According to r2SCAN+SOC, PtSi2Zr2 in P4/mbm, tetragonal has a volume of 16.8 Å3/atom. According to GFN1-xTB (tight binding), Bi2PbSe3Te in P2/m, monoclinic has a volume of 26.9 Å3/atom. According to DFT-PBEsol, SSeSr6Te4 in C2/m, monoclinic has a volume of 33.4 Å3/atom. As measured, PbS (Fm-3m) has a volume of 25.86 Å³/atom (120 K, diffraction). At the SevenNet-0 (machine-learned potential) level, PbS in P21/m shows a volume of 31.9 Å3/atom. At the PET-OMat-S (machine-learned potential) level, Nb2Si2Ta in P4/mbm, tetragonal shows a volume of 16.0 Å3/atom. At the DFT-PBEsol level, As4Ba4Mn3N2Ni in P1, triclinic (remark: doubtful) shows a volume of 20.5 Å3/atom. At the PET-OMat-S (machine-learned potential) level, Co3Fe2Ni2Pt in Cmmm, orthorhombic shows a volume of 11.7 Å3/atom. At the rVV10 level, NbTe8V2W in Pmm2, orthorhombic shows a volume of 26.9 Å3/atom. According to PET-MAD-S 1.6 (machine-learned potential), CdF6K2Na in I4/m, tetragonal has a volume of 15.5 Å3/atom. According to PET-OMAD-S (machine-learned potential), MoNb3 in Fmmm, orthorhombic has a volume of 16.9 Å3/atom. At the DFT-PBEsol level, Ag4AlGa3S8 in C2, monoclinic (remark: doubtful: it relaxed to a cell whose proportions differ from the given one's by over 8%) shows a volume of 20.9 Å3/atom. At the DFT-PBEsol level, SnV in I4/mmm, tetragonal shows a volume of 18.6 Å3/atom. According to PET-OMat-S (machine-learned potential), CuNi2Sn4 in R-3m, rhombohedral has a volume of 19.2 Å3/atom. At the DFT-HSE06 level, Ba2PSbSn in P2_1/m, monoclinic shows a volume of 37.8 Å3/atom. According to PET-OMat-S (machine-learned potential), Hg2S2SeTe2Zn3 in Cm, monoclinic has a volume of 27.0 Å3/atom. At the rev-vdW-DF2 level, Al2Ga3InTe6 in Cm, monoclinic shows a volume of 31.7 Å3/atom. According to DFT-HSE06, AlIn2N2Sb in Cm, monoclinic has a volume of 18.5 Å3/atom. At the PET-OMAD-S (machine-learned potential) level, AlO3Sn in P-31m, trigonal shows a volume of 13.9 Å3/atom. At the DFT-HSE06 level, Br5ClLiNaPb2 in P1, triclinic shows a volume of 31.3 Å3/atom. According to DFT-PBEsol, AgF8GaNi2 in Cmmm, orthorhombic has a volume of 12.1 Å3/atom. At the DFT-HSE06 level, BiCaClO2 in P2_1/m, monoclinic shows a volume of 20.0 Å3/atom. At the MEAM (force field) level, CoMn3 in I4/mmm, tetragonal shows a volume of 11.9 Å3/atom. According to DFT-r2SCAN, FeRu3Zn12 in Amm2 (remark: doubtful) has a volume of 13.4 Å3/atom. According to PET-MAD-S 1.6 (machine-learned potential), HfMo2Si4Zr3 in Amm2, orthorhombic has a volume of 16.9 Å3/atom. At the MACE-MPA-0 (machine-learned potential) level, Al3Au3SSe5 in Cm, monoclinic shows a volume of 22.8 Å3/atom. At the MACE-MPA-0 (machine-learned potential) level, Ni3PtSi8 in Pm-3m, cubic shows a volume of 14.2 Å3/atom. According to SevenNet-l3i5 (machine-learned potential), Al2Co3GaIn in C2/m, monoclinic has a volume of 14.2 Å3/atom. At the DFT-r2SCAN level, Fe2GaIr4Pd2Ti4Zn3 in Fmm2, orthorhombic shows a volume of 13.7 Å3/atom. At the DFT-r2SCAN level, AsBa2MgSb in Cmc2_1, orthorhombic shows a volume of 35.5 Å3/atom. According to r2SCAN+D4, KLiMgO2 in C2/m, monoclinic has a volume of 12.8 Å3/atom. At the DFT-r2SCAN level, In2La6Pd in P-62m, hexagonal shows a volume of 31.9 Å3/atom. According to r2SCAN+D3(BJ), Nb7S12 in C2/m has a volume of 18.5 Å3/atom.